DFT results

[WC] β-Si3N4, (0001) face, thickness t = 5.9 Å: electron affinity χ = 3.88 eV [lab value: Si3N4 (amorphous): electron affinity 2 eV]
[DFT-PBE] Al2Ga2InSb5 in R3m, (11-20) face, thickness t = 8.9 Å: electron affinity χ = 3.91 eV
[DFT-PBE] ZnCdMg2O4 in P4mm, (110) face, thickness t = 6.6 Å: electron affinity χ = 3.77 eV
[WC] TiO2 in Pnma, (001) face, thickness t = 4.5 Å: electron affinity χ = 4.01 eV [lab value: TiO2 (phase not stated): electron affinity 4.2 eV (approximate, solar cell photoanode)]
[DFT (LDA)] AlAgCl4 in C2/m, nanosheet, 4L: electron affinity χ = 3.98 eV
[hybrid DFT (HSE06)] thortveitite-type V2Zn2O7, (110) face, thickness t = 5.0 Å: electron affinity χ = 4.82 eV
[DFT-PBEsol] SiGe5C6 in P31m, (10-10) face, thickness t = 14.3 Å: electron affinity χ = 4.22 eV
[DFT-PBE] InScN2, (010)-cut slab, thickness ≈ 9 Å, Al substituted for the outermost Sc: electron affinity χ = 3.90 eV
[DFT-PBE] ZnMgS2 in R3m, (11-20) face, thickness t = 7.8 Å: electron affinity χ = 3.34 eV
[DFT (r2SCAN)] Al4PBi2Sb in P3m1, (11-20) face, thickness t = 10.8 Å: electron affinity χ = 3.77 eV
[HSE06@PBE] PbLiOI in C2/m, (010) face, thickness t = 6.1 Å: electron affinity χ = 2.60 eV
[DFT-PBEsol] In4Se3S, Cd substitutional on In (Cd_In) (site 4 of 4) in a sheet, dopant: Cd, 6.25% (remark: doubtful): electron affinity χ = 5.69 eV
[SCAN] Pb2CdBr6, nanosheet: electron affinity χ = 3.88 eV
[DFT-PBE] β-Ge3N4 in P63/m, (0001) surface, 4.7 Å film: electron affinity χ = 5.71 eV
[PBE+D3(BJ)] In3GaTeSe3 in Cm, sheet, 1 layer (remark: doubtful): electron affinity χ = 4.29 eV
[HSE06@PBE] orthorhombic GeSe, nanosheet, 3L: electron affinity χ = 3.43 eV [lab value: GeSe (Pnma): electron affinity 4.27 eV (ionisation energy less the band gap)]